Computed values

formula, space group, system, method, remark, result, experiment
D022 Pt3V, I4/mmm, -, optB88-vdW, -, magnetic moment per atom 0.1 Bohr magnetons per atom, "saturation moment per atom = 0.025 μB (4.2 K, high-field magnetization to 150 kOe)"
tetragonal Al2RhIr, P4/mmm, "under biaxial strain of +2% in the (001) plane, other dimensions fixed", r2SCAN, -, average nearest-neighbor distance 2.616 Å; minimum first-shell distance around Ir 2.629 Å; longest Ir–neighbour distance in the first coordination sphere 2.629 Å, -
monoclinic V2Cs4S5, Cm, "biaxial ε_∥ = -2.4%, (010) plane", PBEsol, doubtful, density of electronic states g(E) within roughly 0.4 eV on either side of the Fermi level 0.361 states/eV per atom; spin polarization near E_F 90.72 %, -
Janus PtSSe, P3m1, -, PBEsol, doubtful, density of electronic states g(E) within roughly 0.2 eV on either side of the Fermi level 0.163 states/eV per atom, -
2H-SiGe, -, -, SCAN, doubtful: it includes the strain energy of another functional's geometry, total-energy difference E − E_R3m 17.01 meV atom⁻¹, -
gallium mononitride (GaN), -, -, PET-MAD-S 1.6 (machine-learned potential), -, C44 93.67 GPa; ν_H 0.257; Vickers hardness (empirical model) 16.53 GPa; v_L (polycrystal) 7.398 km s⁻¹; shear sound speed (polycrystalline) 4.231 km s⁻¹; θ_D from the mean sound velocity 622.4 K, "C44 = 105 GPa (298 K), Poisson's ratio = 0.23 (wurtzite), microindentation hardness = 10.2 GPa (wurtzite), longitudinal speed of sound = 7.799 km/s (single crystal, average of measured single-crystal elastic constants), transverse speed of sound = 4.44 km/s (from the single-crystal elastic constants), Debye temperature = 600 K (wurtzite)"
In2PAs, P-4m2, -, PBEsol, -, Hill-averaged shear modulus G_H 29.04 GPa; VRH-averaged elastic modulus E 75.10 GPa; C11 105.8 GPa; C12 28.24 GPa; C13 47.55 GPa; C33 85.31 GPa, -
K3NiV2O8, P-3m1, -, r2SCAN, -, magnetic moment per atom 0.2 Bohr magnetons per atom, -
orthorhombic InCu2N, Cmcm, -, PET-MAD-S 1.6 (machine-learned potential), without LO-TO splitting, highest-frequency Γ mode without LO–TO splitting 776 cm^-1, -
Ru4GeSn, P-6m2, on the lattice of Pt4GeSn, PBEsol, -, density of electronic states g(E) within roughly 0.2 eV on either side of the Fermi level 1.543 states/eV per atom; spin polarization near E_F -31.21 %; highest spin magnetic moment among all atomic sites 0.576 μ_B, -
CdZnPbO4, Pmma, -, MACE-MPA-0+D3(BJ) (machine-learned potential), -, lowest q = 0 optical phonon frequency ν_opt (minus sign if imaginary) 46.86 cm^-1, -
hexagonal ReMo3S8, P-6m2, -4.5% [1-100] uniaxial strain, GFN1-xTB (tight binding), doubtful: it relaxed to a cell whose proportions differ from the given one's by over 8%, density of electronic states g(E) within roughly 0.4 eV on either side of the Fermi level 0.207 states/eV per atom; strain energy per atom 13.27 meV atom⁻¹; applied uniaxial stress (σ > 0 for tension) -5.472 GPa, -
tetragonal SnCdCs2Br2Cl4, I4/mmm, -, PET-MAD-S 1.6 (machine-learned potential), -, mean atomic volume 33 Å^3/atom, -
orthorhombic NiNdO3, -, -, PBE+U, -, mean atomic volume 12 Å^3/atom, volume = 11.02 Å³/atom (diffraction)
trigonal Al2Co, P-3m1, spins antiparallel between neighbouring (10-10) planes, LDA, -, density of electronic states g(E) within roughly 0.4 eV on either side of the Fermi level 0.666 states/eV per atom; highest spin magnetic moment among all atomic sites 0.000 μ_B; energy relative to the ferromagnetically initialized state -0.53 meV per Co atom, -
orthorhombic zirconium titanate (ZrTiO4), Pmma, "biaxial ε_∥ = -1.5%, (001) plane", PBE, -, strain energy per atom 4.607 meV atom⁻¹; avg. in-plane stress (+ = tension) -3.751 GPa, -